Computed values

Within MS0, Zr4RuCu (space group Cmmm) is found to have a calculated E_gap of 0.00 eV.
Within MACE-MPA-0 (machine-learned potential), chalcopyrite CdSiAs2 is found to have a lowest optical-branch frequency at the BZ center (negative for an imaginary mode) of 45.13 cm^-1.
Experiment gives Ge3N4 (Fd-3m) a refractive index of 2.4 (Brillouin scattering combined with laser ultrasonics). gamma-Ge3N4 (space group Fd-3m) was studied in r²SCAN+D3(BJ), where its mean electronic dielectric constant ε_∞ equals 6.246, its directionally averaged long-wavelength refractive index equals 2.499 and its n_e − n_o equals 0.000.
Within DFT (PBEsol), chalcopyrite CdGeP2 (space group I-42d) (ε_biax = +0.5% in the (001) plane) is found to have a lowest optical-branch frequency at the BZ center (negative for an imaginary mode) of 60.39 cm^-1.
WV3N4 (space group P3m1) was studied in DFT (PBEsol), where its C33 equals 529.9 GPa, its C44 equals 36.40 GPa, its Hill-averaged Poisson ratio equals 0.393, its speed of sound (longitudinal, polycrystalline) equals 6.781 km s⁻¹, its speed of sound (shear waves, polycrystal) equals 2.844 km s⁻¹ and its elastic Debye temperature θ_D equals 434.3 K.
Rb3AgTe (space group P63/m) was studied in SevenNet-l3i5 (machine-learned potential), where its heat of formation equals -0.65 eV atom⁻¹.
In experiments on unstrained WN (delta, hexagonal, P-6m2), a = 2.893, c = 2.826 Å. In experiments on unstrained WN (hexagonal, P-6m2), the density is 15940 kg/m³. Within DFT (r2SCAN), delta-WN (space group P-6m2) (+2% biaxial strain in the (10-10) plane) is found to have a lattice constant c of 2.952 Å, a mass density of 15.71 g/cm³, a ⟨d_NN⟩ of 2.200 Å, a shortest W–neighbor distance in the first coordination shell of 2.200 Å, a distance from tungsten to the furthest atom in its first coordination sphere of 2.222 Å and a strain component in the direction normal to (10-10) of -1.297 %.
CdSbP (space group C2) (under uniaxial strain of +1% in the [100] direction) was studied in hybrid DFT (HSE06), where its calculated E_gap equals 0.72 eV.
Within DFT (r2SCAN), Al4SnO8 (space group C2/m) is found to have a lowest optical-branch frequency at the BZ center (negative for an imaginary mode) of 146.9 cm^-1, a mean electronic dielectric constant ε_∞ of 3.059 and a directionally averaged long-wavelength refractive index of 1.749.
Within r²SCAN+SOC, K2HfF4Br2 (space group C2/m) (remark: doubtful) is found to have a hole eff. mass (directional harmonic avg.) of 9.280 mₑ.
Al6NP4As (space group P3m1) was studied in GFN1-xTB (tight binding), where its volume equals 20.0 Å3/atom.
Within DFT-LDA, WNi4 (space group I4/mmm) is found to have a density of states N(E) averaged over approximately E_F ± 0.2 eV of 1.585 states/eV per atom, a spin polarisation near the Fermi level of -41.60 % and a maximum local spin moment of 0.350 μB.
Nb2AsP (space group Cm) was studied in DFT (PBEsol), where its heat of formation equals -0.93 eV atom⁻¹.
Within DFT (PBEsol), MgZn5Te6 (space group Pmm2) is found to have a calculated direct gap E_g,dir of 1.336 eV.
LiFeTi2O6 (space group R3) was studied in DFT (PBEsol) (remark: not the ground state), where its hole eff. mass (directional harmonic avg.) equals 2.323 mₑ, its G_H equals 72.04 GPa, its Hill Young's modulus E_H equals 187.3 GPa, its C11 equals 290.4 GPa, its C12 equals 129.3 GPa and its C13 equals 82.84 GPa.
TlNaAg2Se2 (space group P-3m1) was studied in WC, where its volume equals 23.6 Å3/atom.